First-principles data

SnGeSeS₃ in P1, #1 | PET-OMat-S (machine-learned potential) | formation enthalpy: -0.32 eV/atom
GaIn₃PAs₂Sb in Pm, #6 | MACE-MPA-0 (machine-learned potential) | formation enthalpy: -0.22 eV/atom
Ni₃Pt₂ in C2/m, #12 | GGA-PBE | formation enthalpy: -0.07 eV/atom
GeSiN₂S in Cm, #8 | GGA-PBE (remark: doubtful) | formation enthalpy: -0.50 eV/atom
Ga₂NP in P3m1, #156 | GGA-PBEsol | formation enthalpy: -0.24 eV/atom
Au₄N₃F₃ in C2, #5 | PET-MAD-S 1.6 (machine-learned potential) | formation enthalpy: 0.33 eV/atom
MoPI in P63mc | DFT-LDA (remark: doubtful: it includes the strain energy of another functional's geometry) | formation enthalpy: -0.21 eV/atom
CdZn₃Cl₆Br₂ in P3m1, #156 | PET-MAD-S 1.6+D3(BJ) (machine-learned potential) | formation enthalpy: -1.33 eV/atom
HgCdSSe in R3m, #160 | PET-OMAD-S (machine-learned potential) | formation enthalpy: -0.38 eV/atom
ZrHf₂Se₅Te in Cm, #8 | DFT-LDA (remark: doubtful: it includes the strain energy of another functional's geometry) | formation enthalpy: -1.29 eV/atom
NaRbF₂ in P4/mmm, #123 | PET-MAD-S 1.6 (machine-learned potential) | formation enthalpy: -2.76 eV/atom
rock-salt InN in Fm-3m | GGA-PBE (remark: doubtful: it includes the strain energy of another functional's geometry) | formation enthalpy: 0.33 eV/atom; vs experiment: InN (P63mc): formation enthalpy -4.8 kcal/mol (298 K)
Sn4S6TeSe in Pm | PET-OMat-S (machine-learned potential) (remark: doubtful: it includes the strain energy of another functional's geometry) | formation enthalpy: -0.30 eV/atom
B2 RuHf | PET-OMAD-S (machine-learned potential) | formation enthalpy: -0.78 eV/atom; vs experiment: formation enthalpy -183.6 kJ/mol (calorimetry)
orthorhombic RuB₂ | BLYP (remark: doubtful: it includes the strain energy of another functional's geometry) | formation enthalpy: -0.19 eV/atom
Nb₂YLaO₈ in C2, #5 | GGA-PBE (remark: doubtful: it includes the strain energy of another functional's geometry) | formation enthalpy: -3.19 eV/atom
Ti2Se2STe in P3m1 | MACE-MPA-0 (machine-learned potential) (remark: doubtful: it includes the strain energy of another functional's geometry) | formation enthalpy: -0.93 eV/atom
Zn₃MgGe₄O₁₂ in C2, #5 | DFT-LDA (remark: doubtful: it includes the strain energy of another functional's geometry) | formation enthalpy: -1.98 eV/atom
BaSr2ZrTi2O9 in P-3m1 | MACE-MPA-0+D3(BJ) (machine-learned potential) | formation enthalpy: -3.38 eV/atom
luzonite-type Ga₃InN₄ | r²SCAN | formation enthalpy: -0.46 eV/atom
SnGe₂Si₅ in Amm2, #38 | DFT-LDA | formation enthalpy: 0.07 eV/atom
HfN in P6₃/mmc, #194 | PET-MAD-S 1.6 (machine-learned potential) | formation enthalpy: -1.90 eV/atom; vs experiment: HfN (cubic, Fm-3m): formation enthalpy -88.24 kcal/mol
Ta₂AsP in Imm2, #44 | revTPSS (remark: doubtful: it includes the strain energy of another functional's geometry) | formation enthalpy: -0.79 eV/atom
MoSn₂VO₈ in Imm2, #44 | DFT-LDA | formation enthalpy: -2.15 eV/atom